Task: estimate the rev-vdW-DF2 result for AlBP₂ in Amm2.
Answer: density 2.163 g cm⁻³, mean NN distance 1.964 Å, a 3.523 Å, unit cell dimension c 6.334 Å and average distance from the P site to its first coordination shell 1.921 Å

Q: What does DFT (r2SCAN) give for CsFeS₂ in Immm (+1.5% uniaxial strain along [010]) (remark: doubtful)?
A: The mh* (harmonic average over directions) is 1.457 m0.

Task: estimate the DFT (PBEsol) result for InScN2 in P3m1 (P3m1 order with 50% unlike pairs) (remark: doubtful: it includes the strain energy of another functional's geometry).
Answer: energy per atom referenced to the P3m1-ordered phase with 25% unlike pairs 17.20 meV/atom

Q: What does HSE06@PBE give for Cs₂Ba₂Cl₃Br₃ in P4̄m2?
A: The computed Eg (direct) is 5.219 eV.

Task: estimate the hybrid DFT (HSE06) result for WZ InP.
Answer: computed Eg (direct) 1.101 eV
When InP (P63mc) is measured, the band gap is 1.42 eV (nanostructure, 300 K, photoluminescence).

Q: What does PET-OMAD-S (machine-learned potential) give for Al₃B₃N₄P₂ in Cm?
A: The E_f is -0.53 eV atom⁻¹.

Q: What does DFT (PBEsol) give for orthorhombic YbH₂ (+2% uniaxial strain along [100], other dimensions held)?
A: The static dielectric constant ε0 is 9.3.

Task: estimate the DFT (r2SCAN) result for HgZn₃Te₄ in P3m1 (+1.5% biaxial strain in the (11-20) plane).
Answer: mean atomic volume 30.8 Å3/atom

Q: What does PET-MAD-S 1.6 (machine-learned potential) give for MgSiAs₂O₈ in Amm2 (+2% uniaxial strain along [010], other dimensions held)?
A: The strain-induced change in total energy is 3.956 meV/atom and the uniaxial normal stress (compression negative) is 5.556 GPa.

Q: What does Stillinger-Weber (force field) give for zinc blende HgSe in F4̄3m (at 0.5 GPa)?
A: The mean atomic volume is 27.9 Å3/atom.
In experiments on HgSe (F-43m) at ambient pressure, the volume is 27.98 Å³/atom (diffraction).

Q: What does PET-OMat-S (machine-learned potential) give for CrRu3Si4 in R3?
A: The lowest optical phonon frequency at Γ (imaginary shown as negative) is 146.1 1/cm.

Task: estimate the PET-OMat-S (machine-learned potential) result for IrAl in P63/mmc.
Answer: mean atomic volume 16.0 Å3/atom

Task: estimate the DFT (PBE) result for Ru₄SiGe in P6̄m2.
Answer: net magnetization 0.28 μB per atom

Q: What does DFT (r2SCAN) give for MoCoAl₂ in P4/mmm (remark: doubtful: the average over energy may be far from the value at the Fermi level itself, and can even change the other way)?
A: The DOS near EF (about ±0.2 eV) is 0.530 states/eV per atom.

Q: What does DFT (PBEsol) give for Be₂RuPt in P4/mmm (at 4 GPa)?
A: The a is 2.758 Å, the unit cell dimension c is 5.588 Å, the density is 12.28 g cm⁻³, the mean NN distance is 2.385 Å, the shortest Ru nearest-neighbour distance is 2.371 Å and the longest center-to-vertex distance in the Ru coordination polyhedron is 2.371 Å.

Task: estimate the DFT (LDA) result for Lu₂Bi₂AsCl in P3m1 (at 4 GPa).
Answer: computed VBM–CBM gap 0.00 eV

Task: estimate the PET-OMat-S (machine-learned potential) result for CrMnP in P4/nmm.
Answer: arithmetic mean of the Voigt and Reuss shear moduli 75.47 GPa, Hill Young's modulus EH 192.1 GPa, stiffness matrix element C11 197.4 GPa, stiffness matrix element C12 156.9 GPa, stiffness matrix element C13 69.72 GPa and stiffness matrix element C33 279.9 GPa

Task: estimate the PBE+U result for Li2NiMn3O8 in R-3m (+1% biaxial strain in the (0001) plane) (remark: not the ground state; doubtful: it includes the strain energy of another functional's geometry).
Answer: strain-induced change in total energy -3.561 meV/atom

Q: What does PBE+U give for RbCr2F7 in P2/m?
A: The a is 6.309 Å, the b-axis lattice constant is 3.920 Å, the unit cell dimension c is 6.967 Å and the β (conventional cell) is 100.5 degrees.

Q: What does DFT (PBEsol) give for MnPbO₃ in R3c (remark: not the ground state)?
A: The mean atomic volume is 11.2 Å3/atom.

Task: estimate the PET-MAD-S 1.6 (machine-learned potential) result for Cs2LiInBr6 in P4/mmm (P4/mmm order with 33% unlike pairs).
Answer: mean atomic volume 33.8 Å3/atom

Task: estimate the DFT (PBEsol) result for TiNbO₄ in P4̄m2 (at 6 GPa).
Answer: DOS near EF (about ±0.2 eV) 0.705 states/eV per atom, spin polarization P close to the Fermi level 83.90 % and largest atomic spin magnetic moment 0.344 μB

Task: estimate the DFT (PBEsol) result for cubic perovskite YAlO₃ in Pm3̄m.
Answer: CBM effective mass 0.45 m0

Task: estimate the DFT (PBEsol) result for MgAl3 in Cmmm (remark: doubtful).
Answer: mean carrier speed at the Fermi energy 9.984 10⁵ m/s